crystal & space group & case & method & remark & result & experiment \\
\hline
aluminum nitride (AlN) & - & - & GW (G0W0@PBE) & - & theoretical minimum direct energy gap 5.617 eV & band gap 6.2 eV (2H, direct) \\
BaSrZr$_{2}$O$_{6}$ & #160 & - & LDA & - & crystal density 5.954 g/cm3; mean nearest-neighbour (NN) spacing 2.182 Å; cell length a 5.825 Å; c-axis length 14.34 Å; mean distance between the zirconium site and the 6 closest atoms 2.065 Å & - \\
Li$_{2}$TaNbS$_{6}$ & #146 & - & PBEsol & - & directionally averaged hole effective mass (harmonic mean) 0.527 m_e & - \\
Sn$_{3}$Ge$_{5}$ & #156 & at 2 gigapascals & r²SCAN & - & V/N 26.5 Å3/atom & - \\
chromium tantalate (CrTaO$_{4}$) & #109 & +1% equibiaxial strain in (001) & PBEsol & - & cell length a 6.643 Å; c-axis length 5.925 Å; crystal density 7.544 g/cm3; mean nearest-neighbour (NN) spacing 1.946 Å; shortest Cr–X distance (X in the first shell) 1.962 Å; d$_{max}$ from Cr to its first coordination shell 2.014 Å & - \\
NaMnVO$_{4}$ & #62 & - & PBE+U & - & enthalpy of formation -2.31 eV/atom & - \\
TaMoSn2S8 & Pmm2 & - & r2SCAN+rVV10 & - & DOS within ~0.4 eV of E$_{F}$ 0.328 states/eV per atom & - \\
TaNbS$_{5}$ & #31 & - & SevenNet-l3i5 (machine-learned potential) & doubtful: it relaxed to a cell whose proportions differ from the given one's by over 8% & V/N 33.4 Å3/atom & - \\
Pb2Si3C5 & C2 & - & MACE-MPA-0 (machine-learned potential) & - & enthalpy of formation 0.48 eV/atom & - \\
PbSi$_{5}$N$_{8}$ & #166 & +3% equibiaxial strain in (0001) & PBE & - & theoretical bandgap 0.80 eV & - \\
rhombohedral perovskite LAO & - & - & RPBE & - & theoretical minimum direct energy gap 3.995 eV & band gap 5.6 eV (single crystal, optical measurement) \\
K$_{2}$CdZnBi$_{2}$ & #187 & - & PET-MAD-S 1.6 (machine-learned potential) & - & elastic constant C$_{44}$ 11.66 GPa; Poisson's ratio ν$_{H}$ in the Hill approximation 0.211; polycrystalline longitudinal sound velocity 2.823 km/s; polycrystalline transverse sound velocity 1.710 km/s; elastic Debye temperature θ$_{D}$ 172.5 K & - \\
SrAg$_{2}$As$_{2}$ & #129 & - & PET-OMat-S (machine-learned potential) & - & shear modulus (VRH average) 17.62 GPa; polycrystalline Young's modulus (Hill) 48.24 GPa; elastic constant C$_{11}$ 82.22 GPa; elastic constant C$_{12}$ 52.23 GPa; elastic constant C$_{13}$ 48.44 GPa; elastic constant C$_{33}$ 89.94 GPa & - \\
lead selenide (PbSe) & #225 & constrained to the PbS lattice & PET-MAD-S 1.6 (machine-learned potential) & without LO-TO splitting & highest Γ-point phonon frequency 84 cm^-1 & unstrained PbSe (Fm-3m): zone-centre TO phonon 5.4 meV (far-infrared reflection) \\
Pt$_{2}$GeSi & #26 & - & PBE & - & d$_{max}$ from Pt to its first coordination shell 2.991 Å & - \\
Ca$_{2}$TiTaO$_{6}$ & #123 & at 12 gigapascals & SevenNet-0 (machine-learned potential) & - & V/N 11.8 Å3/atom & - \\
tantala (Ta$_{2}$O$_{5}$) & #25 & - & PBE & - & V/N 12.5 Å3/atom & Ta2O5 (Pmmm): volume 12.73 Å³/atom (diffraction) \\
Ni$_{4}$B$_{3}$ & #15 & +2% equibiaxial strain in (100) & r²SCAN & - & DOS within ~0.4 eV of E$_{F}$ 0.409 states/eV per atom & - \\
TiCoCuAl & P4mm & - & PET-OMat-S (machine-learned potential) & - & V/N 13.1 Å3/atom & - \\
BaCaNb$_{2}$O$_{6}$ & #225 & - & MACE-MPA-0 (machine-learned potential) & without LO-TO splitting & highest Γ-point phonon frequency 681 cm^-1 & - \\
Sn2PbSiGe4 & Pm & - & PBEsol & - & DOS within ~0.2 eV of E$_{F}$ 0.088 states/eV per atom & - \\
ScRuGe$_{2}$ & #225 & - & PBEsol & - & DOS within ~0.2 eV of E$_{F}$ 0.553 states/eV per atom; mean Fermi velocity ⟨v$_{F}$⟩ 4.217 10⁵ m/s & - \\
ThCo$_{3}$ & #166 & +0.5% equibiaxial strain in (0001) & PBEsol & - & cell length a 4.913 Å; c-axis length 24.38 Å; crystal density 11.99 g/cm3; mean nearest-neighbour (NN) spacing 2.521 Å; shortest Th–X distance (X in the first shell) 2.834 Å; d$_{max}$ from Th to its first coordination shell 3.362 Å & unstrained ThCo3 (PuNi3 type, R-3m): a = 5.038, c = 24.64 Å \\
MnCoPtCu & Pmmm & - & LDA & - & theoretical bandgap 0.00 eV & - \\
Sr$_{2}$ZrFeO$_{6}$ & #225 & - & LDA & - & DOS within ~0.2 eV of E$_{F}$ 0.360 states/eV per atom; spin polarization near the Fermi level -99.92 %; maximum local spin moment 1.733 Bohr magnetons & - \\
SrB6 & Pm-3m & - & r²SCAN & without LO-TO splitting & highest Γ-point phonon frequency 1205 cm^-1 & - \\
Cr$_{2}$SeTe & #99 & constrained to the Mn$_{2}$SeTe lattice & rev-vdW-DF2 & - & mean nearest-neighbour (NN) spacing 2.475 Å; mean distance between the chromium site and the 8 closest atoms 2.541 Å & - \\
Sr$_{2}$InTaO$_{6}$ & #87 & constrained to the Sr$_{2}$GaTaO$_{6}$ lattice & PBEsol & - & ε$_{s}$ 21.1 & - \\
HfNb$_{2}$TiO$_{8}$ & #35 & +4.5% (010) biaxial strain, out-of-plane dimension fixed & PBEsol & doubtful: the average over energy may be far from the value at the Fermi level itself, and can even change the other way & DOS within ~0.4 eV of E$_{F}$ 0.480 states/eV per atom & - \\
HfNbN$_{2}$ & #187 & - & PBEsol & - & DOS within ~0.2 eV of E$_{F}$ 0.344 states/eV per atom; mean Fermi velocity ⟨v$_{F}$⟩ 4.610 10⁵ m/s & - \\
L10 CoPd & - & -1% equibiaxial strain in (001) & MEAM (force field) & - & V/N 12.7 Å3/atom & - \\
copper(I) selenide (Cu$_{2}$Se) & #224 & - & r²SCAN & - & Poisson's ratio ν$_{H}$ in the Hill approximation 0.495; polycrystalline longitudinal sound velocity 3.465 km/s; polycrystalline transverse sound velocity 0.334 km/s; elastic Debye temperature θ$_{D}$ 40.00 K & Cu2Se (α, Fm-3m): Debye temperature 235 K \\